Computed values

rocksalt ZrS; MS0; volume: 17.8 Å³ per atom [measured: ZrS (P4/nmm): volume = 19.88 Å³/atom (diffraction)]
Ga4SnBi2Se (I-42m); SevenNet-l3i5+D3(BJ) (machine-learned potential); bulk modulus: 43 GPa
WC-type NbN, shear strain of +4.5% between the [11-20] and [1-100] directions; OFR2; density of states within about 0.2 eV of the Fermi level: 0.091 states/eV per atom; resistivity times mean free path, ρλ (mean over directions): 68.54 10⁻¹⁶ Ω m²; energy relative to the unstrained cell: 13.31 meV/atom; shear stress: 8.764 GPa
V-Mo compound V$_3$Mo$_5$ (#123), biaxially strained by -1% in the (001) plane; SevenNet-0 (machine-learned potential) (remark: without LO-TO splitting); highest zone-center phonon frequency: 222 cm⁻¹
Ba$_4$Mg$_2$CuAuSn$_4$ (#44); HSE06; volume: 33.5 Å³ per atom
titanium gallium phosphide (Ti$_2$GaP) (#166); PBEsol; formation energy: -0.79 eV per atom
Sc2AlN3 (I4/mmm), +2% biaxial strain in the (001) plane; HSE06; calculated smallest direct gap: 1.493 eV; energy relative to the unstrained cell: 10.01 meV/atom; mean in-plane stress, positive in tension: 7.469 GPa
titanium aluminum nitride (Ti$_7$AlN$_2$) (#225); SevenNet-0 (machine-learned potential); longitudinal speed of sound in a polycrystal: 6.649 km/s; transverse speed of sound in a polycrystal: 3.493 km/s; elastic Debye temperature: 477.3 K
Ta2Si (I4/mcm), -1.2% uniaxial strain along [100]; HSE06; volume: 15.9 Å³ per atom
In$_3$Ga$_3$PAs$_5$ (#25); r²SCAN+SOC; hole mass (harmonic mean over directions): 0.068 m_e
In$_3$P$_2$As (#156); PBEsol; lowest optical phonon at the zone centre (negative if imaginary): 41.53 cm⁻¹; mean lattice thermal conductivity at 300 K: 27.99 W/(m K); lattice thermal conductivity across the c axis at 300 K: 28.45 W/(m K); lattice thermal conductivity along the c axis at 300 K: 27.07 W/(m K); mean lattice thermal conductivity at 300 K with a single isotope of each element: 28.08 W/(m K)
silver tungsten molybdenum oxide (Ag$_2$W$_3$Mo$_3$O$_{16}$) (#5); SevenNet-l3i5 (machine-learned potential); volume: 12.7 Å³ per atom